First-principles data

* CuGdAs2 (space group P4/nmm), (100) facet, 5.9 Å film: DFT (PBE) largest atomic spin magnetic moment 6.931 μB
* MoSeTe (space group P-6m2), neutral Mo on the Se site (Mo_Se), 24-atom cell: DFT-LDA largest atomic spin magnetic moment 1.254 μB
* L12 FePd3 (space group Pm-3m), (111) facet, 11.0 Å film: DFT-LDA largest atomic spin magnetic moment 3.258 μB
* AlCrLa2O6 (space group R-3): DFT (PBE) largest atomic spin magnetic moment 2.322 μB
* ordered Si0.5Ge2.5N4 (space group Pm), neutral Ge-site vacancy (V_Ge) (site 1 of 5), 28-atom cell: r2SCAN meta-GGA (remark: doubtful) largest atomic spin magnetic moment 0.644 μB
* Al3AsSb2 (space group Cm), neutral Al on the Sb site (Al_Sb), under -1% of biaxial strain in the (001) plane, 30-atom cell: HSE06 hybrid DFT largest atomic spin magnetic moment 0.025 μB
* GaAlInYO6 (space group R3), Sn at the In position (Sn_In), 1 in 4: TPSS largest atomic spin magnetic moment 0.328 μB
* ilmenite-type NiMnO3, (0001) facet, 18.2 Å film: DFT (PBE) (remark: not the ground state; doubtful) largest atomic spin magnetic moment 2.555 μB
* CrCuS2 (space group R3m): r2SCAN meta-GGA largest atomic spin magnetic moment 2.997 μB [measured: ordered moment = 2.37 μB (for Cr, by neutron diffraction)]
* MnPtS4, sheet: PBE+U largest atomic spin magnetic moment 3.427 μB
* CrVP2Se8 (space group C2): HSE06 hybrid DFT largest atomic spin magnetic moment 3.227 μB
* CuZnCdMgO4 (space group Pm): HSE06 hybrid DFT largest atomic spin magnetic moment 0.758 μB
* TiNiNa2O4 (space group P2/m), neutral Na-site vacancy (V_Na) (site 1 of 2), 32-atom cell: vdW-DF-C09 (remark: doubtful: the cell's symmetry or starting geometry may have kept it from a lower structure) largest atomic spin magnetic moment 1.455 μB
* SrPbRu2O6 (space group I-42m): HSEsol largest atomic spin magnetic moment 1.113 μB
* SrNdCoO4 (space group I4mm): DFT (PBEsol) largest atomic spin magnetic moment 2.785 μB
* alpha-MnSO4: rSCAN largest atomic spin magnetic moment 4.496 μB [measured: ordered moment = 4.8 μB (for Mn, 4.2 K, neutron powder diffraction)]
* GaAl2La3O9 (space group P-3m1), neutral Al-site vacancy (V_Al), 45-atom cell: DFT (PBE) largest atomic spin magnetic moment 0.335 μB
* Cr2F3Cl3 (space group R3), sheet, 2 layers: rev-vdW-DF2 largest atomic spin magnetic moment 2.837 μB
* FeMn2O6 (space group Cmce): DFT-LDA (remark: not the ground state) largest atomic spin magnetic moment 2.712 μB
* Al2GaIn2P5 (space group Cm), neutral In-site vacancy (V_In) (site 2 of 2), 30-atom cell: PBEsol+D3(BJ) largest atomic spin magnetic moment 0.561 μB
* SnCrO4 (space group Cmmm): HSEsol largest atomic spin magnetic moment 2.288 μB
* CoMgCr4O8 (space group F-43m): r2SCAN meta-GGA (remark: not the ground state) largest atomic spin magnetic moment 2.913 μB
* In3AsSb2 (space group I-4m2), neutral As vacancy, 30-atom cell: HSE06 hybrid DFT largest atomic spin magnetic moment 0.038 μB
* Au3Ag2Eu (space group P6/mmm): DFT (PBE) largest atomic spin magnetic moment 6.772 μB
* FeNaAs (space group P4/nmm): TPSS largest atomic spin magnetic moment 1.964 μB [measured: ordered moment = 0.17 μB (for Fe)]
* CdCrSTe (space group P3m1), (11-20) facet, 5.7 Å film: DFT (PBEsol) largest atomic spin magnetic moment 3.158 μB
* cubic AlP, Pb at the Al position (Pb_Al), 1 in 16: PW91 largest atomic spin magnetic moment 0.161 μB
* AgAu5, (110) film, about 8 Å thick ({210} on the underlying cubic axes), with Ni for the outermost Au: DFT (PBEsol) largest atomic spin magnetic moment 0.392 μB
* Li4CuFeCl8 (space group C2/m), Se substituting for Cl (next to 1 Fe and 4 Li), 12.5% Se: DFT (PBEsol) largest atomic spin magnetic moment 2.868 μB
* ZnMnO2 (space group P1): DFT (PBE) largest atomic spin magnetic moment 3.775 μB
* Co2Mn2N (space group Cmmm): HSE03 largest atomic spin magnetic moment 2.848 μB
* Cd3CoSe4 (space group Amm2): RPBE largest atomic spin magnetic moment 2.267 μB